{"compound": "KAlGe", "space_group": "P4/nmm", "method": "PET-OMat-S (machine-learned potential)", "volume [Å3/atom]": 26}
{"compound": "SiC", "space_group": "P3m1", "system": "under biaxial strain of -0.75% in the (0001) plane", "experiment": "unstrained SiC (27-layer polytype, R3m): volume = 10.34 Å³/atom (diffraction)", "method": "DFT (PBE)", "volume [Å3/atom]": 11}